DFT results

| compound | space group | system | theory | remark | result | lab value |
|---|---|---|---|---|---|---|
| Ag$_2$CdSiSe$_2$Te$_2$ | Fmm2 | Bi$_\text{Te}$, site fraction 1/8 | HSE | - | theoretical maximum bandgap in the neighbourhood of the Fermi energy 0.461 eV; theoretical HOMO-LUMO energy gap ΔE$_{HL}$ 0.000 eV | - |
| LiAgPb2Cl6 | R3 | S substituting for Cl (site 2 of 2), 1 in 18 | SCAN0 | - | theoretical maximum bandgap in the neighbourhood of the Fermi energy 2.597 eV; theoretical HOMO-LUMO energy gap ΔE$_{HL}$ 2.252 eV; total magnetization of the cell 1 Bohr magnetons; maximum local spin moment 0.360 Bohr magnetons | - |
| Tl$_5$F$_3$Br$_2$ | C2/m | O$_\text{F}$ (4-fold site), site fraction 1/9 | HSE | - | theoretical maximum bandgap in the neighbourhood of the Fermi energy 1.276 eV; theoretical HOMO-LUMO energy gap ΔE$_{HL}$ 1.010 eV; total magnetization of the cell 1 Bohr magnetons; maximum local spin moment 0.303 Bohr magnetons | - |
| SiSSe | C2/m | As$_\text{S}$, with 6.25% arsenic | rVV10 | doubtful | theoretical maximum bandgap in the neighbourhood of the Fermi energy 0.957 eV | - |
| cotunnite HfO2 | Pnma | - | CAM-B3LYP | - | theoretical maximum bandgap in the neighbourhood of the Fermi energy 8.238 eV; theoretical HOMO-LUMO energy gap ΔE$_{HL}$ 8.238 eV | HfO2 (phase not stated): band gap 5.6 eV (approximate, gate dielectric) |
| Cd$_6$SSe$_2$Te$_3$ | Pmm2 | Cu$_\text{i}$[0], simulation box of 24 atoms | GGA-PBEsol | - | theoretical maximum bandgap in the neighbourhood of the Fermi energy 0.263 eV; theoretical HOMO-LUMO energy gap ΔE$_{HL}$ 0.000 eV | - |
| nickel diselenite (NiSe$_2$O$_5$) | C2/c | V$_\text{O}$[0] (site 2 of 3), simulation box of 32 atoms | r²SCAN+rVV10 | - | theoretical maximum bandgap in the neighbourhood of the Fermi energy 1.179 eV; theoretical HOMO-LUMO energy gap ΔE$_{HL}$ 1.179 eV | - |
| LaTiNO$_2$ | I2$_1$2$_1$2$_1$ | Cl$_\text{O}$ (5-fold site), with 25% chlorine | r²SCAN | - | theoretical maximum bandgap in the neighbourhood of the Fermi energy 1.294 eV; theoretical HOMO-LUMO energy gap ΔE$_{HL}$ 0.000 eV | - |
| Sr$_3$CaRu$_2$O$_9$ | P2$_1$/c | - | TM | not the ground state; doubtful | theoretical maximum bandgap in the neighbourhood of the Fermi energy 0.670 eV; theoretical HOMO-LUMO energy gap ΔE$_{HL}$ 0.670 eV | - |
| Ga$_4$GeSb$_2$Te | I$\bar{4}$2m | Bi$_\text{Sb}$, site fraction 1/10 | HSE | - | theoretical maximum bandgap in the neighbourhood of the Fermi energy 0.760 eV; theoretical HOMO-LUMO energy gap ΔE$_{HL}$ 0.760 eV | - |
| bismuth phosphate (BiPO$_4$) | Cmcm | Se$_\text{O}$ (site 2 of 2), with 6.25% selenium | r²SCANh+SOC | doubtful: the cell isn't fully relaxed | theoretical maximum bandgap in the neighbourhood of the Fermi energy 3.745 eV; theoretical HOMO-LUMO energy gap ΔE$_{HL}$ 3.745 eV | undoped BiPO4 (P21/c): band gap 3.92 eV (powder, diffuse reflectance) |
| GeSi$_{11}$ | R3 | H$_\text{i}$[0], simulation box of 48 atoms | HSE | - | theoretical maximum bandgap in the neighbourhood of the Fermi energy 0.455 eV; theoretical HOMO-LUMO energy gap ΔE$_{HL}$ 0.087 eV; maximum local spin moment 0.049 Bohr magnetons | - |